Computed values

optB86b-vdW gives a (001)-oriented surface of orthorhombic CaBr$_2$ (4.3 Å film) a computed E$_g$ (direct) of 4.757 eV.

HSE06@PBE gives a (001)-oriented surface of anatase-type ZrO$_2$ (10.8 Å film) a computed E$_g$ (direct) of 5.250 eV. Experiment gives bulk ZrO2 (monoclinic, P21/c) a smallest direct gap of 5.3 eV (electron energy loss spectroscopy).

HSE06 gives a (11$\bar{2}$0)-oriented surface of CdHgSSe [R3m, no. 160] (6.4 Å film) a computed E$_g$ (direct) of 2.061 eV.

HSE06@PBE predicts that a (100)-oriented surface of RbNaLi$_2$O$_2$ [Pmn2$_1$, no. 31] (3.4 Å film) has a computed E$_g$ (direct) of 2.864 eV.